DFT results

[PET-OMat-S (machine-learned potential)] BGa2As2Sb (P3m1): lowest zone-center optical phonon frequency (negative if imaginary) = 52.63 cm-1, average lattice thermal conductivity at 300 K = 29.24 W m⁻¹ K⁻¹, lattice thermal conductivity perpendicular to the c axis at 300 K = 32.46 W m⁻¹ K⁻¹, lattice thermal conductivity κ_L along c at 300 K = 22.81 W m⁻¹ K⁻¹, average lattice thermal conductivity of the isotopically pure crystal at 300 K = 30.06 W m⁻¹ K⁻¹
[SevenNet-0 (machine-learned potential)] ordered Cd0.5Mg0.5S0.25Se0.75 (P3m1): lowest zone-center optical phonon frequency (negative if imaginary) = 33.50 cm-1
[r2SCAN] Ba2CoAgC (P4/mmm): lowest zone-center optical phonon frequency (negative if imaginary) = 34.20 cm-1
[PBEsol] Mg2SnZn2O5 (R3m): lowest zone-center optical phonon frequency (negative if imaginary) = 14.24 cm-1
[MACE-MPA-0 (machine-learned potential)] dihafnium nitride (P-3m1): lowest zone-center optical phonon frequency (negative if imaginary) = 107.3 cm-1
[PET-OMAD-S (machine-learned potential)] MoAl7 (P2/m): lowest zone-center optical phonon frequency (negative if imaginary) = 101.1 cm-1
[PBEsol0+SOC] ordered Cs0.5Rb0.5CdP (P4mm), (001) plane strained biaxially by -0.8%: lowest zone-center optical phonon frequency (negative if imaginary) = 64.05 cm-1
[SevenNet-0 (machine-learned potential)] Ca2Na2SeTeF2 (P4mm): lowest zone-center optical phonon frequency (negative if imaginary) = 34.70 cm-1
[PBEsol] LiAg2Si (Fm-3m), lattice parameters set to LiCu2Si values: lowest zone-center optical phonon frequency (negative if imaginary) = 187.8 cm-1, EPC constant λ = 0.181, electron mean free path at 300 K = 31.58 nm
[r2SCAN] Cd3Zn3S2Te4 (Cm): lowest zone-center optical phonon frequency (negative if imaginary) = 23.65 cm-1
[CHGNet 0.3.0 (machine-learned potential)] Cr3Si-type V3Pt, uniaxially strained by -0.75% along [110]: lowest zone-center optical phonon frequency (negative if imaginary) = -41.01 cm-1
[AM05] Ni2AuSn (Fm-3m): lowest zone-center optical phonon frequency (negative if imaginary) = 136.8 cm-1
[rev-vdW-DF2] Li2TiCl6 (R-3): lowest zone-center optical phonon frequency (negative if imaginary) = 90.76 cm-1
[MACE-MPA-0 (machine-learned potential)] V2W (I4/mmm), lattice parameters set to Ta2W values: lowest zone-center optical phonon frequency (negative if imaginary) = 119.2 cm-1
[rev-vdW-DF2] AtCl3 (Cmc2_1): lowest zone-center optical phonon frequency (negative if imaginary) = 43.41 cm-1
[PBEsol] ordered K0.5Na1.5S (P-4m2): lowest zone-center optical phonon frequency (negative if imaginary) = 85.60 cm-1, average ε_∞ = 3.501, average lattice thermal conductivity at 300 K = 1.378 W m⁻¹ K⁻¹, lattice thermal conductivity perpendicular to the c axis at 300 K = 1.487 W m⁻¹ K⁻¹, lattice thermal conductivity κ_L along c at 300 K = 1.158 W m⁻¹ K⁻¹, average lattice thermal conductivity of the isotopically pure crystal at 300 K = 1.379 W m⁻¹ K⁻¹
[vdW-DF2] ordered Ga0.5Al0.5BP2 (Amm2), (001) plane strained biaxially by -1%: lowest zone-center optical phonon frequency (negative if imaginary) = 112.1 cm-1
[PBEsol] SrFe2S4 (I4/m), lattice parameters set to BaFe2S4 values: lowest zone-center optical phonon frequency (negative if imaginary) = -43.45 cm-1
[optB88-vdW] Rb4SnP2 (R-3m): lowest zone-center optical phonon frequency (negative if imaginary) = -159.4 cm-1
[PBEsol] lithium niobite (LiNbO2), (10-10) plane strained biaxially by +1%: lowest zone-center optical phonon frequency (negative if imaginary) = 64.16 cm-1, average ε_∞ = 8.532, polarization-averaged long-wavelength refractive index = 2.921
[PBEsol] ordered Cs0.25Rb0.75HSe (P1): lowest zone-center optical phonon frequency (negative if imaginary) = 21.87 cm-1, average ε_∞ = 3.203, polarization-averaged long-wavelength refractive index = 1.790
[r2SCAN] sphalerite zinc telluride, uniaxially strained by +0.5% along [111]: lowest zone-center optical phonon frequency (negative if imaginary) = 174.5 cm-1, average lattice thermal conductivity at 300 K = 19.18 W m⁻¹ K⁻¹, lattice thermal conductivity perpendicular to the c axis at 300 K = 19.15 W m⁻¹ K⁻¹, lattice thermal conductivity κ_L along c at 300 K = 19.25 W m⁻¹ K⁻¹, average lattice thermal conductivity of the isotopically pure crystal at 300 K = 20.03 W m⁻¹ K⁻¹ [experiment: unstrained ZnTe (F-43m): thermal conductivity = 18 W/(m K) (300 K, lattice part), thermal conductivity = 18 W/(m K) (300 K); unstrained ZnTe (cubic, F-43m): thermal conductivity = 0.18 W/(cm K) (300 K)]
[PBEsol] CdSnZn2Te4 (I-4): lowest zone-center optical phonon frequency (negative if imaginary) = 25.06 cm-1
[PET-OMat-S (machine-learned potential)] LaInAlGe2 (P3m1): lowest zone-center optical phonon frequency (negative if imaginary) = 71.10 cm-1
[PET-OMat-S (machine-learned potential)] TiTaWMo (Pm): lowest zone-center optical phonon frequency (negative if imaginary) = 117.0 cm-1
[r2SCAN] LaO2 (Immm): lowest zone-center optical phonon frequency (negative if imaginary) = 116.2 cm-1, average lattice thermal conductivity at 300 K = 9.224 W m⁻¹ K⁻¹, average lattice thermal conductivity of the isotopically pure crystal at 300 K = 9.231 W m⁻¹ K⁻¹
[PBEsol] MoNb5N6 (P-6m2): lowest zone-center optical phonon frequency (negative if imaginary) = 84.72 cm-1, basal-plane resistivity due to electron-phonon scattering at 300 K = 22.51 μΩ·cm, c-axis electron-phonon resistivity at 300 K = 81.16 μΩ·cm, EPC constant λ = 0.323, electron mean free path at 300 K = 7.929 nm
[r²SCAN+D4] Ba2Lu2O5 (P4/mmm), biaxially strained by +3% in the (001) plane, cell otherwise fixed: lowest zone-center optical phonon frequency (negative if imaginary) = -38.32 cm-1, average ε_∞ = 3.965, polarization-averaged long-wavelength refractive index = 1.991, Δn (n_e − n_o) = 0.034
[rVV10] CuF3 (C2/m), -2.4% biaxial strain in the (001) plane: lowest zone-center optical phonon frequency (negative if imaginary) = 152.4 cm-1
[r²SCAN+D3(BJ)] 1T-palladium diselenide: lowest zone-center optical phonon frequency (negative if imaginary) = 125.2 cm-1
[SevenNet-l3i5 (machine-learned potential)] scheelite calcium wolframate, +3% strain along [001], no Poisson relaxation: lowest zone-center optical phonon frequency (negative if imaginary) = 67.66 cm-1
[MACE-MPA-0 (machine-learned potential)] HfNb3C2N2 (P3m1): lowest zone-center optical phonon frequency (negative if imaginary) = 66.12 cm-1